Computed values

- tetragonal Pt<sub>2</sub>Nb<sub>2</sub>Sr (space group I4/mmm, no. 139): DFT (r2SCAN) volume 21.7 Å³ per atom
- ZrRuSn (space group P-62m): DFT-PBEsol (remark: without LO-TO splitting) top optical phonon 226 cm⁻¹
- orthorhombic Cu<sub>2</sub>GeSe<sub>3</sub> (space group Cmc2<sub>1</sub>, no. 36): DFT (r2SCAN) energy of formation -0.28 eV per atom [lab value: Cu2GeSe3 (Cc): formation enthalpy = -173.9 kJ/mol, or -0.3004 eV/atom (powder, 298 K, EMF with a solid Cu+ electrolyte)]
- orthorhombic Al<sub>4</sub>Ni<sub>3</sub>Pt (space group Cmmm, no. 65): DFT-PBEsol density of states within about 0.2 eV of the Fermi level 0.381 states/eV per atom, shear modulus (Hill average) 70.29 GPa, Young's modulus (Hill average) 186.7 GPa, Poisson's ratio (Hill average) 0.328, longitudinal speed of sound in a polycrystal 5.844 km/s, transverse speed of sound in a polycrystal 2.959 km/s
- tetragonal Cu<sub>3</sub>Pd (space group I4/mmm, no. 139): DFT-PBEsol volume 12.2 Å³ per atom [lab value: Cu3Pd (P4/mmm): volume = 12.50 Å³/atom (diffraction)]
- cubic K<sub>2</sub>TeI<sub>6</sub> (space group Fm-3m, no. 225): r²SCAN+D3(BJ)-ATM volume 43.1 Å³ per atom
- rhombohedral Rh<sub>3</sub>IrYCa (space group R3m, no. 160), sheared by +3.6% between the [0001] and [1-100] axes: DFT (r2SCAN) computed band gap 0.00 eV
- orthorhombic MgRb<sub>2</sub>CsBr<sub>5</sub> (space group Immm, no. 71): DFT (r2SCAN) lattice constant a 5.282 Å, lattice constant b 7.940 Å, lattice constant c 16.02 Å, density 3.596 g/cm³, mean distance to the nearest neighbour 2.969 Å, shortest distance from Cs to its first shell of neighbours 3.877 Å
- MgAgGaTe3 (space group Cm): rSCAN (remark: doubtful: it includes the strain energy of another functional's geometry) energy of formation -0.55 eV per atom
- monoclinic BiSb<sub>3</sub>Se<sub>4</sub>Te<sub>2</sub> (space group Pm, no. 6): r²SCAN+D3(BJ) lattice constant a 7.208 Å, lattice constant b 4.133 Å, lattice constant c 10.20 Å, density 6.437 g/cm³, mean distance to the nearest neighbour 2.811 Å, β of the conventional cell 103.5 °
- NiSi (space group P63/mmc): BEEF-vdW volume 12.9 Å³ per atom [lab value: NiSi (Pnma): volume = 12.09 Å³/atom (diffraction)]
- monoclinic Zn<sub>4</sub>S<sub>2</sub>SeTe (space group Pm, no. 6), -1.6% axial strain in the [100] direction: DD-RSH-CAM computed smallest direct gap 2.482 eV
- tetragonal Al<sub>4</sub>Co<sub>6</sub>VMn (space group I4/mmm, no. 139): revTPSS (remark: doubtful: it includes the strain energy of another functional's geometry) energy of formation -0.45 eV per atom
- hexagonal Ag<sub>5</sub>Pt (space group P-6m2, no. 187): PET-OMat-S (machine-learned potential) energy of formation -0.01 eV per atom
- SrNi2Si2 (space group I4/mmm): MACE-MPA-0 (machine-learned potential) volume 16.9 Å³ per atom
- orthorhombic PbSi<sub>2</sub>CGe<sub>2</sub> (space group Imm2, no. 44), lattice fixed to that of SnSi<sub>2</sub>CGe<sub>2</sub>: DFT (r2SCAN) lowest optical phonon at the zone centre (negative if imaginary) 39.74 cm⁻¹
- Rh3NiGa2 (space group P-3m1), +0.75% shear strain between [0001] and [11-20]: hybrid DFT (HSE06) net moment 0.31 μB per atom
- rhombohedral HfSnO<sub>3</sub> (space group R3m, no. 160): DFT-PBEsol transverse speed of sound in a polycrystal 2.588 km/s, elastic Debye temperature 356.1 K
- SrAgAl6 (space group P4/mmm): DFT-PBEsol bulk modulus 67 GPa
- In4SnSb (space group P4mm): OFR2 energy of formation 0.03 eV per atom
- Mo4InC2As (space group P-6m2), on the lattice of V4InC2As: r²SCAN-L density of states within about 0.2 eV of the Fermi level 0.564 states/eV per atom
- trigonal PdCsO<sub>6</sub>Br (space group P312, no. 149): hybrid DFT (HSE06) computed band gap 3.17 eV
- tetragonal Ga<sub>2</sub>Ca<sub>3</sub>O<sub>6</sub> (space group I4/mmm, no. 139), at 3 GPa: AM05 computed smallest direct gap 2.689 eV
- tetragonal AlIr<sub>2</sub>ZrCa (space group I-4m2, no. 119): SOGGA11 computed band gap 0.00 eV
- rhombohedral Hf<sub>2</sub>CS (space group R3m, no. 160): DFT (r2SCAN) energy of formation -1.51 eV per atom
- KAg3HfSe4 (space group P-43m): GAM hole mass (harmonic mean over directions) 0.827 m_e, shear modulus (Hill average) 5.24 GPa, Young's modulus (Hill average) 14.53 GPa, elastic constant C11 33.68 GPa, elastic constant C12 15.18 GPa
- cubic GaCe<sub>3</sub>N (space group Pm-3m, no. 221): AM05 elastic constant C44 39.64 GPa, largest spin moment on one atom 0.499 μB, Poisson's ratio (Hill average) 0.244, longitudinal speed of sound in a polycrystal 4.376 km/s, transverse speed of sound in a polycrystal 2.546 km/s, elastic Debye temperature 302.1 K
- ZrSi5C4Ge2 (space group P3m1): DFT (LDA) (remark: doubtful: it includes the strain energy of another functional's geometry) energy of formation 0.16 eV per atom
- cubic AlCo<sub>7</sub> (space group Fm-3m, no. 225): OFR2 density of states within about 0.2 eV of the Fermi level 0.928 states/eV per atom, spin polarisation near the Fermi level -57.11 %, largest spin moment on one atom 1.644 μB
- orthorhombic InS (space group Pnnm, no. 58), +1% (100) biaxial strain, out-of-plane dimension fixed: N12 computed band gap 1.67 eV [lab value: unstrained InS (orthorhombic, Pnnm): band gap = 1.9 eV]
- Zn2TiGeO6 (space group R3): hybrid DFT (HSE06) (remark: without LO-TO splitting) top optical phonon 787 cm⁻¹
- orthorhombic PdTe (space group Cmcm, no. 63): BEEF-vdW density of states within about 0.2 eV of the Fermi level 0.482 states/eV per atom, mean Fermi velocity 5.160 10⁵ m/s, Drude plasma energy (mean over directions) 4.355 eV, resistivity times mean free path, ρλ (mean over directions) 17.39 10⁻¹⁶ Ω m²